Simulation summary

DFT-r2SCAN gives hcp nickel a structural energy difference ΔE relative to the fcc phase of 42.61 meV per atom, a VRH Poisson's ratio of 0.317, a speed of sound (longitudinal, polycrystalline) of 5.951 km/s, a polycrystalline shear wave velocity of 3.083 km/s and a Debye temperature (elastic) of 468.5 K. In experiments on Ni (Fm-3m), the Poisson's ratio is 0.31 (293 K), the longitudinal speed of sound is 5.6 km/s (approximate) and the transverse speed of sound is 3000 m/s (298 K). In experiments on Ni (face-centered cubic, Fm-3m), the Debye temperature is 450 K (calorimetric, low-temperature specific heat).
MACE-MPA-0 (machine-learned potential) gives hcp platinum (P63/mmc) a structural energy difference ΔE relative to the fcc phase of 69.02 meV per atom.
SevenNet-l3i5 (machine-learned potential) predicts that hcp copper has a structural energy difference ΔE relative to the fcc phase of -0.29 meV per atom.
revPBE predicts that 2H-metallic silver (remark: doubtful: it includes the strain energy of another functional's geometry) has a structural energy difference ΔE relative to the fcc phase of 0.33 meV per atom.
RPBE gives Al (Im-3m) (remark: doubtful: it includes the strain energy of another functional's geometry) a structural energy difference ΔE relative to the fcc phase of 106.3 meV per atom.